First-principles data

## Y4CoPd in C2/c, (001) surface, 10.2 Å film
DFT-r2SCAN results
avg. NN distance r_NN: 2.692 Å
extent of the slab's atomic coordinates along the surface normal: 8.846 Å
separation of the closest pair of atoms: 2.542 Å

## Hf2TaSe3Te3 in Cm, no. 8
HSE06+D3(BJ) results
remark: doubtful: it includes the strain energy of another functional's geometry
ΔE_f: -0.99 eV per atom

## La2Ir4CuP3 in P-4m2, no. 115, As-for-P substitution (5-fold site), substitution level 1/9
DFT-HSE06 results
average DOS within approximately ±0.4 eV of the Fermi level: 0.249 states/eV per atom

## HfTiMoNi in P4mm, (110) surface, 6.7 Å film
HISS+SOC results
average DOS within approximately ±0.2 eV of the Fermi level: 0.619 states/eV per atom

## Fe2AlGe in Pm-3m, no. 221, Ga-for-Ge substitution (site 1 of 2), substitution level 1/8
DFT-PBEsol results
average DOS within approximately ±0.4 eV of the Fermi level: 0.929 states/eV per atom
spin polarization P close to the Fermi level: -22.99 %
M_tot per cell: 3.321 μB
highest spin magnetic moment among all atomic sites: 0.253 μB

## Pd2NiAg3Sn2 in Pm, Pt substituting for Pd (site 2 of 2), 1 in 8
DFT-r2SCAN results
average DOS within approximately ±0.4 eV of the Fermi level: 0.458 states/eV per atom

## LaAuCu4 in F-43m, no. 216, Pt-for-Au substitution, substitution level 1/4
r2SCAN+SOC results
average DOS within approximately ±0.4 eV of the Fermi level: 0.460 states/eV per atom

## KGaPH in P3m1, no. 156, As-for-P substitution, 16.7% As-doped
DFT-r2SCAN results
calculated widest gap in the density of states around E_F: 2.101 eV
calculated highest occupied to lowest unoccupied eigenvalue gap: 2.101 eV

## Cd4HgO5 in I4/m, (001) surface, 7.1 Å film
PBEsol+D3(BJ) results
remark: doubtful
workfunction: 5.08 eV

## PdNi6 in R-3m, no. 166, Co-for-Ni substitution (site 2 of 3), 16.7% Co-doped
PBEsol+DMFT results
largest long-lived d-shell local moment in the paramagnetic state: 1.184 μB
largest equal-time local magnetic moment of any d shell: 1.749 μB

## BaCu3InS4 in Ama2, Ga substituting for In, 1 in 4
r2SCAN+SOC results
calculated widest gap in the density of states around E_F: 1.244 eV
calculated highest occupied to lowest unoccupied eigenvalue gap: 1.244 eV
measured: undoped BaCu3InS4 (Ama2): band gap = 2.02 eV (UV-vis diffuse reflectance)

## TiNbMoCo in Imm2, no. 44
PET-OMat-S (machine-learned potential) results
frequency of the lowest Γ-point optical mode (negative values denote imaginary frequencies): 133.8 1/cm

## Hf3Pt2PdZnIn2 in Amm2, no. 38
OFR2 results
remark: doubtful: it includes the strain energy of another functional's geometry
ΔE_f: -0.77 eV per atom

## Li2MnF5 in C2/c, no. 15, neutral Li self-interstitial, vs. pure elements, 32 atoms/cell
DFT-HSE06 results
E_f: -3.06 eV

## Ca2ZnCu11Ge4 in I4/mmm, no. 139
N12 results
remark: doubtful: it includes the strain energy of another functional's geometry
excess enthalpy over a mechanical mixture of P4/mmm CaCu6Ge2 and P4/mmm CaZn6Ge2: -26.45 meV atom⁻¹

## MgAgSn in I4/mmm, Cu substituting for Ag, 1 in 10
DFT-PBEsol results
average DOS within approximately ±0.4 eV of the Fermi level: 0.372 states/eV per atom

## Ta2W3S8Se2 in Cm, sheet, 1 layer
HSE06+D3(BJ) results
remark: doubtful: it includes the strain energy of another functional's geometry
ΔE_f: -0.89 eV per atom

## Ta2CN in P-6m2, no. 187
DFT-r2SCAN results
length of lattice vector a: 2.990 Å
lattice parameter c: 11.48 Å
crystal density: 14.50 g/cm3
avg. NN distance r_NN: 2.222 Å
separation of the closest pair of atoms: 2.213 Å

## TiSnSe4 in P-1, no. 2, In-for-Sn substitution, substitution level 1/4
r2SCAN+D3(BJ) results
length of lattice vector a: 3.677 Å
b-axis length: 6.575 Å
lattice parameter c: 12.47 Å
avg. dopant–NN distance (6 neighbors): 2.719 Å
relative variation of the volume per atom: -0.678 %

## Cs2PbBr4(100) slab in C2/m, no. 12, film thickness 6.2 Å
DFT-HSE06 results
EA: 1.69 eV

## Sr3NbFe2O9 in P-3m1, no. 164, neutral Sr vacancy (site 1 of 2), vs. pure elements, 45 atoms/cell
DFT-HSE06 results
remark: doubtful: it includes the strain energy of another functional's geometry
E_f: 8.35 eV

## MgPdF4 in Cmmm, (010) surface, 6.7 Å film
HISS results
VBM depth below vacuum: 9.20 eV

## CoAl2Si2(010) slab in C2/m, no. 12, film thickness 7.3 Å
PET-OMat-S (machine-learned potential) results
surface energy γ: 1.24 J/m²

## PdCu8 in I4/mmm, no. 139
DFT-r2SCAN results
average volume per atom: 11.9 Å3/atom